## MoIr2CuAl4 [P4mm]
DFT-r2SCAN results
atomic volume: 14 Å³/atom

## Au<sub>2</sub>BrI [P-42<sub>1</sub>m]
r2SCAN+D3(BJ) results
atomic volume: 30 Å³/atom

## NiPtGe [F-43m]
DFT-r2SCAN results
atomic volume: 15 Å³/atom

## tetragonal SiS2 [I-42d], -0.5% uniaxial strain along [100]
DFT-r2SCAN results
atomic volume: 22 Å³/atom
experiment: unstrained SiS2 (I-42d): volume 21.34 Å³/atom (diffraction)